DFT results

[AM05] BaMn2As2 [No. 139], AFM, alternating (100) planes: density of states within about 0.4 eV of the Fermi level = 0.360 states/eV per atom, largest spin moment on one atom = 3.616 μB; vs experimental value: BaMn2As2 (tetragonal ThCr2Si2-type, I4/mmm): ordered moment = 3.88 μB (for Mn, 10 K, neutron powder diffraction)
[PBE+D3(BJ)] HfSSe [P2/m], +2.25% biaxial strain in the (100) plane: volume = 23.8 Å³/atom
[GGA-PBEsol] TiBiFe2O6 [No. 146], uniaxial strain ε = -2.4% along [0001]: volume = 11.2 Å³/atom
[PBE0@PBE] Ge3Si3N8 [No. 44], +2% biaxial strain parallel to (001): calculated band gap = 3.98 eV
[GGA-PBE] Pb6S3SeTe2 [C2/m], +0.5% biaxial strain in the (100) plane: volume = 30.4 Å³/atom
[GGA-PBEsol] RbBaInP2 [No. 115]: lattice constant a = 5.024 Å, lattice constant c = 7.731 Å, density = 3.400 g/cm³, mean distance to the nearest neighbour = 3.042 Å
[GGA-PBEsol] NiAs-type MgTe: volume = 25.7 Å³/atom; vs experimental value: MgTe (P63mc): volume = 33.00 Å³/atom (diffraction)
[r²SCAN+SOC] B1 ScP: calculated band gap = 0.00 eV; vs experimental value: band gap = 1.1 eV
[PET-MAD-S 1.6 (machine-learned potential)] δ′-Ti2N, -2% biaxial strain parallel to (100): energy relative to the unstrained cell = 12.68 meV/atom, mean in-plane stress, positive in tension = -8.144 GPa
[GGA-PBE] 3C-SiC [No. 216], -2% biaxial strain parallel to (111): volume = 10.1 Å³/atom; vs experimental value: unstrained SiC (F-43m): volume = 10.35 Å³/atom (diffraction)
[LAK] Zr4Al3 [No. 191], -2.4% biaxial strain parallel to (0001): density of states within about 0.2 eV of the Fermi level = 0.468 states/eV per atom
[MACE-MPA-0 (machine-learned potential)] AlYO3 [P3m1] (remark: doubtful: it relaxed to a cell whose proportions differ from the given one's by over 8%): shear modulus (Hill average) = 43.47 GPa, Young's modulus (Hill average) = 111.0 GPa, elastic constant C11 = 259.8 GPa, elastic constant C12 = 105.3 GPa, elastic constant C13 = 28.99 GPa, elastic constant C33 = 73.78 GPa
[SevenNet-0 (machine-learned potential)] MgMn5S3Se3 [No. 156]: lowest optical phonon at the zone centre (negative if imaginary) = 29.12 cm⁻¹
[r²SCAN] cubic BaFeO3 [No. 221]: density of states within about 0.2 eV of the Fermi level = 0.131 states/eV per atom, spin polarisation near the Fermi level = 70.95 %, shear modulus (Hill average) = 96.74 GPa, Young's modulus (Hill average) = 241.6 GPa, elastic constant C11 = 252.2 GPa, elastic constant C12 = 114.0 GPa
[r²SCAN] orthorhombic BaPbO3, under uniaxial strain of -1.5% in the [100] direction, other dimensions fixed: mean distance to the nearest neighbour = 2.268 Å, shortest distance from O to its first shell of neighbours = 2.162 Å, longest distance from O to its first shell of neighbours = 2.175 Å
[GGA-PBE] MgSiN2 [No. 160], +1.5% biaxial strain parallel to (0001): strain normal to the (0001) plane = -0.494 %
[GGA-PBE] Si2CGe [No. 156], -2% biaxial strain parallel to (10-10): density of states within about 0.2 eV of the Fermi level = 0.213 states/eV per atom, mean in-plane stress, positive in tension = -4.411 GPa
[r²SCAN] CoPd3Ni2Si3 [No. 156]: volume = 14.0 Å³/atom
[GGA-PBEsol] Cr6Cu2CN [No. 225], +1.2% biaxial strain parallel to (111): density of states within about 0.2 eV of the Fermi level = 1.348 states/eV per atom, energy relative to the unstrained cell = 2.864 meV/atom, mean in-plane stress, positive in tension = 3.684 GPa
[r²SCAN] Mo3NbC3Si [No. 71]: density of states within about 0.2 eV of the Fermi level = 0.653 states/eV per atom
[SevenNet-l3i5 (machine-learned potential)] LaTi2BiO6 [No. 155], +0.8% biaxial strain parallel to (0001): energy relative to the unstrained cell = 1.086 meV/atom, mean in-plane stress, positive in tension = 1.740 GPa
[GGA-PBEsol] SnSi2CGe2 [No. 44], (001) biaxial strain, ε∥ = +2%, ε⊥ = 0: mean in-plane stress, positive in tension = 3.586 GPa
[r²SCAN] GaVC2 [No. 186]: energy of formation = 0.25 eV/atom
[r²SCAN] SiGe [No. 119], under uniaxial strain of +3% in the [110] direction, other dimensions fixed (remark: without LO-TO splitting): top optical phonon = 464 cm-1; vs experimental value: Si0.5Ge0.5 (diamond-type random alloy, Fd-3m): highest zone-centre phonon = 490 cm⁻¹ (film, 300 K, Raman scattering)